DFT results

PBEsol run on Hf₃VN₄ (hafnium vanadium nitride) in Pm-3m (remark: doubtful) finished: formation energy = -1.74 eV per atom
LDA run on Ga1 Ge1 Sb3 Sn1 Te8 in Pm (remark: doubtful: it includes the strain energy of another functional's geometry) finished: formation energy = -0.07 eV per atom
SevenNet-l3i5 (machine-learned potential) run on Ga3PAsSb in P3m1 finished: formation energy = -0.26 eV per atom
PBEsol run on Li₂AgNbO₄ (lithium silver niobium oxide) in P-6m2 finished: formation energy = -1.65 eV per atom
LDA run on C2 Hf1 Si1 in R3m (remark: doubtful: it includes the strain energy of another functional's geometry) finished: formation energy = -0.01 eV per atom
r²SCAN+rVV10 run on L10 silver antimony telluride (remark: doubtful: it includes the strain energy of another functional's geometry) finished: formation energy = -0.04 eV per atom; vs observed: AgSbTe2 (Fm-3m): formation enthalpy -44.5 kJ/mol, or -0.115 eV/atom (298 K, EMF)
PET-OMat-S (machine-learned potential) run on bismuth disulfide in P-3m1 (remark: doubtful: it includes the strain energy of another functional's geometry) finished: formation energy = 0.00 eV per atom
r2SCAN run on AuIn3As2Se2 in P-4m2 finished: formation energy = -0.38 eV per atom
PBEsol run on NbMnB₄ (niobium manganese boride) in Pmmm finished: formation energy = -0.50 eV per atom
PBEsol run on Re₃P (rhenium phosphide) in I-42m finished: formation energy = -0.09 eV per atom
PET-OMat-S (machine-learned potential) run on W2Ta in Fmmm finished: formation energy = -0.07 eV per atom
PBE run on TiMoN₂ (titanium molybdenum nitride) in Cc finished: formation energy = -0.99 eV per atom
MACE-MPA-0 (machine-learned potential) run on Ti₇NiSi₈ (titanium nickel silicide) in Cm finished: formation energy = -0.66 eV per atom
LDA run on GeSb2Se4 in I-4m2 finished: formation energy = -0.16 eV per atom
r2SCAN run on rhombohedral barium titanate finished: formation energy = -3.41 eV per atom; vs observed: BaTiO3 (P4mm): formation enthalpy -1660 kJ/mol (298 K, Barin's thermochemical tables)
MS2 run on Ge5 Si11 in Pm (remark: doubtful: it includes the strain energy of another functional's geometry) finished: formation energy = 0.03 eV per atom